{"compound": "NaNbS2", "space_group": "#194", "method": "PET-MAD-S 1.6 (machine-learned potential)", "average volume per atom [Å3/atom]": 18, "experimental value": "volume = 17.81 Å³/atom (diffraction)"}
{"compound": "lonsdaleite-type elemental tin", "method": "GFN1-xTB (tight binding)", "average volume per atom [Å3/atom]": 35, "experimental value": "Sn (I41/amd): volume = 27.05 Å³/atom (diffraction)"}